{"compound": "PtTiSi", "space_group": "Pnma", "method": "r2SCAN+rVV10", "lowest Γ-point phonon frequency excluding acoustic modes (imaginary reported as negative) [cm-1]": 77.68}
{"compound": "ordered Sn₀.₂₅Si₀.₇₅O₂", "space_group": "Immm", "system": "-3% biaxial strain in the (001) plane", "method": "DFT (PBE)", "a-axis lattice constant [angstrom]": 5.518, "b-axis lattice constant [angstrom]": 5.932, "c-axis lattice parameter [angstrom]": 6.389, "calculated density [g/cm3]": 5.256, "mean nearest-neighbour (NN) spacing [angstrom]": 1.774, "minimum first-shell coordination distance d_min of O [angstrom]": 1.717}
{"compound": "In₇Au₄Sb", "space_group": "Amm2", "system": "at 2 GPa", "method": "DFT-LDA", "calculated band gap Eg [eV]": 0.00}
{"compound": "WZn₆TeN₈", "space_group": "Pm", "system": "+2.4% uniaxial strain along [001], other dimensions held", "method": "HSE06@PBE", "calculated band gap Eg [eV]": 2.41}
{"compound": "Cu₇Ni", "space_group": "C2/m", "system": "+2.4% biaxial strain in the (001) plane", "method": "PET-OMat-S (machine-learned potential)", "cell volume per atom [Å3/atom]": 12.0}
{"compound": "ferrite (iron)", "experiment": "bulk modulus 170 GPa (293 K)", "method": "r2SCAN meta-GGA", "incompressibility [GPa]": 168}
{"compound": "ordered Mg₀.₂Zn₀.₈O", "space_group": "R3̄m", "method": "rigid-ion Morse (force field)", "cell volume per atom [Å3/atom]": 9.1}
{"compound": "AlGaNSb", "space_group": "R3m", "method": "PET-OMat-S (machine-learned potential)", "elastic modulus C11 [GPa]": 115.8, "elastic modulus C12 [GPa]": 54.66, "elastic modulus C13 [GPa]": 45.91, "elastic modulus C33 [GPa]": 75.21, "elastic modulus C44 [GPa]": -56.28}
{"compound": "hexagonal gallium nitride", "experiment": "volume 11.52 Å³/atom (diffraction)", "method": "SevenNet-0+D3(BJ) (machine-learned potential)", "cell volume per atom [Å3/atom]": 11.5}
{"compound": "GaIn₂As₂Sb", "space_group": "P3̄m1", "system": "-1.6% biaxial strain in the (0001) plane", "method": "r2SCAN meta-GGA", "electronic DOS in a window of about ±0.2 eV centered on the Fermi energy [states/eV per atom]": 0.420, "average in-plane stress (tensile positive) [GPa]": -1.845}
{"compound": "thallium lead iodide (TlPbI₃)", "space_group": "Cmcm", "experiment": "volume 40.81 Å³/atom (diffraction)", "method": "DFT (PBE)", "cell volume per atom [Å3/atom]": 43.6}
{"compound": "Ti₂SnBa₃O₉", "space_group": "P4/mmm", "method": "HSE06 hybrid DFT", "calculated band gap Eg [eV]": 3.10}
{"compound": "Mg3Cd3S5Se", "space_group": "P3m1", "method": "PET-OMat-S (machine-learned potential)", "polycrystalline shear modulus in the Voigt-Reuss-Hill approximation [GPa]": 17.77, "Hill-averaged Young's modulus [GPa]": 47.86, "elastic modulus C11 [GPa]": 76.66, "elastic modulus C12 [GPa]": 42.94, "elastic modulus C13 [GPa]": 35.31, "elastic modulus C33 [GPa]": 86.91}
{"compound": "ordered Al₀.₅Ga₁.₅O₃", "space_group": "R3", "system": "+1.6% biaxial strain in the (10-10) plane, other dimensions held", "experiment": "Al0.5Ga1.5O3 (alloy, monoclinic beta, C2/m): band gap 5.15 eV (film, XPS energy loss onset)", "method": "HSE06@PBE", "calculated minimum direct energy gap [eV]": 4.810}
{"compound": "Cu₄PdLa", "space_group": "R3m", "method": "PET-OMat-S (machine-learned potential)", "polycrystalline shear modulus in the Voigt-Reuss-Hill approximation [GPa]": 29.20, "Hill-averaged Young's modulus [GPa]": 79.55, "elastic modulus C11 [GPa]": 145.9, "elastic modulus C12 [GPa]": 90.39, "elastic modulus C13 [GPa]": 74.77, "elastic modulus C33 [GPa]": 110.3}
{"compound": "WSSe", "space_group": "P3̄m1", "system": "-1.2% biaxial strain in the (0001) plane", "experiment": "WSSe (alloy, P63/mmc): optical gap 1.77 eV (1 layer, micro-photoluminescence peak)", "method": "GFN1-xTB (tight binding)", "calculated minimum direct energy gap [eV]": 2.269}